At the DFT (PBE) level, Ga<sub>7</sub>P<sub>3</sub>Sb<sub>4</sub> in #44 shows an E<sub>form</sub> of -0.20 eV/atom. At the DFT-LDA level, Na3OCl in Pm-3m shows an electron effective mass of 0.35 m_0. At the DFT (PBEsol) level, Ge5Si in P3m1 (+1% biaxial strain in the (0001) plane) shows a wavenumber of the lowest-lying optical phonon at the Brillouin zone centre (negative if imaginary) of 54.96 1/cm. In experiments on Ni (cubic, Fm-3m), the density is 8.9 g/cm³ (293 K). In experiments on Ni (face-centered cubic, Fm-3m), a = 3.524 Å (300 K). At the DFT-LDA level, Ni (spin-paired calculation) shows a unit-cell parameter a of 3.418 Å, a calculated density of 9.765 g/cm³ and an average nearest-neighbor distance of 2.417 Å. At the DFT-LDA level, Sn3CdO4 in P4mm (on the lattice of Sn3ZnO4) shows a calculated E<sub>g</sub> of 0.00 eV. At the GFN1-xTB (tight binding) level, AlAsGa<sub>2</sub>P<sub>2</sub> in #44 shows an isotropic shear modulus μ (Hill approximation) of 35.64 GPa and a Young's modulus E in the Hill approximation of 90.28 GPa. According to CHGNet 0.3.0 (machine-learned potential), CdMgSSe in #25 (under uniaxial strain of -0.5% in the [010] direction) has an E(ε) − E(0) of 0.056 meV/atom and a uniaxial stress (+ tensile, − compressive) of -0.128 GPa. At the DFT (PBE) level, Co<sub>4</sub>NiSi<sub>10</sub> in #12 (under uniaxial strain of +1.6% in the [001] direction, other dimensions fixed) shows an average nearest-neighbor distance of 2.324 Å, a shortest center-to-vertex distance in the Si coordination polyhedron of 2.312 Å and a first-shell Si bond distance (max.) of 2.762 Å. Experimentally, Ge3N4 (phase not stated) has a formation enthalpy of -65.3 kJ/mol (298 K). At the DFT (PBEsol) level, β-Ge3N4 in P63/m (remark: doubtful) shows an E<sub>form</sub> of -0.14 eV/atom. According to PBE+D3(BJ), MoReS<sub>4</sub> in #187 has a volume per atom of 17.0 Å³/atom. At the PET-MAD-S 1.6 (machine-learned potential) level, InAl2N3 in Cc (+1.5% biaxial strain in the (010) plane) shows an E(ε) − E(0) of 5.731 meV/atom and a half-trace of the in-plane stress tensor (compression negative) of 5.105 GPa. In experiments on CsI (Pm-3m), the volume is 47.62 Å³/atom (diffraction). At the PBEsol+D3(BJ) level, CsCl-type CsI shows a volume per atom of 42.6 Å³/atom. According to DFT (PBEsol), AuCu<sub>2</sub>Sn in #40 has an E<sub>form</sub> of -0.03 eV/atom. At the DFT (PBEsol) level, BiNaO<sub>6</sub>Zr<sub>2</sub> in #146 shows a wavenumber of the lowest-lying optical phonon at the Brillouin zone centre (negative if imaginary) of 113.8 1/cm, a one-third of the trace of the high-frequency dielectric tensor of 5.271, a n<sub>avg</sub> (long-wavelength limit, mean over directions) of 2.296 and a signed birefringence (n<sub>ε</sub> − n<sub>ω</sub>) of -0.104. At the rVV10 level, MoS<sub>4</sub>Ta in #187 shows a N(E) within ~0.2 eV of E<sub>F</sub> of 0.409 states/eV per atom. According to Stillinger-Weber (force field), CdHgS<sub>4</sub>Zn<sub>2</sub> in #156 ((0001) in-plane biaxial strain of +3%) has an E(ε) − E(0) of 17.33 meV/atom and a half-trace of the in-plane stress tensor (compression negative) of 3.915 GPa.